formula & symmetry & system & lab value & functional & volume [Å³/atom] \\
\hline
tetragonal SrSnO3 & I4/mcm & at 3 GPa & SrSnO3 (Pnma) at ambient pressure: volume 13.13 Å³/atom (diffraction) & rigid-ion Morse (force field) & 13 \\
AgAl$_{4}$ & R$\bar{3}$m & - & - & HSE & 17 \\
Co$_{7}$Pd & P$\bar{6}$m2 & - & - & MACE-MPA-0 (machine-learned potential) & 12 \\
Ba$_{3}$As$_{2}$Bi & P$\bar{6}$2m & - & - & AM05 & 38 \\
Fe$_{2}$Ni$_{7}$ & P$\bar{6}$2m & - & - & PET-OMat-S (machine-learned potential) & 11 \\
Li$_{4}$MnNiGe$_{2}$S$_{8}$ & Amm2 & - & - & PET-OMat-S (machine-learned potential) & 20 \\
WAlO$_{4}$ & C2/m & - & - & GGA-PBEsol & 10 \\
Zr$_{3}$Ta$_{3}$Si$_{4}$ & Amm2 & - & - & PET-OMat-S (machine-learned potential) & 17 \\